Computed values

Pd₃CoGeSi₃ (Pm), +2% biaxial strain in the (001) plane; DFT-r2SCAN; DOS within ~0.2 eV of E_F: 0.264 states/eV per atom
Li₂O (Pn-3m); DFT-HSE06; calculated minimum direct band gap: 4.728 eV
Ga₂In₄P₃As₃ (Cm), -1.5% biaxial strain in the (001) plane; DFT (LDA); calculated minimum direct band gap: 0.231 eV
Sc2Ni2N3Br3 (P-6m2); DFT (LDA); calculated band gap E_g: 0.00 eV
HfN (P6₃/mmc); PW91; DOS within ~0.2 eV of E_F: 0.259 states/eV per atom
ReWS₃Te (P3m1); vdW-DF-C09 (remark: doubtful: it includes the strain energy of another functional's geometry); formation enthalpy: -0.55 eV atom⁻¹
NbFe₂ (P6₃/mmc), on the lattice of Fe2Mo; DFT-PBEsol; calculated band gap E_g: 0.00 eV
AlN (P-6m2); rVV10; Voigt–Reuss–Hill shear modulus: 47.76 GPa; aggregate Young's modulus Y (VRH): 122.1 GPa; C11: 403.1 GPa; C12: 234.5 GPa; C13: 21.27 GPa [expt.: AlN (P63mc): shear modulus = 127 GPa (typical polycrystalline ceramic, density 3.23 g/cm3), Young's modulus = 320 GPa (295 K, ultrasonic pulse-echo overlap)]
VTaHfSi₆ (P2); PBE+rVV10L (remark: doubtful: it includes the strain energy of another functional's geometry); formation enthalpy: -0.49 eV atom⁻¹
AlGa₂InS₆ (Cm); DFT (LDA) (remark: doubtful: it includes the strain energy of another functional's geometry); formation enthalpy: -0.76 eV atom⁻¹
Nb₂SrLi₂S₇ (I4/mmm); DFT-PBEsol; V/N: 19.6 Å3/atom
Au₃RbSe₂ (P-3m1), +2.4% biaxial strain in the (0001) plane; GLLB-SC; orientationally averaged effective hole mass (harmonic average): 0.568 mₑ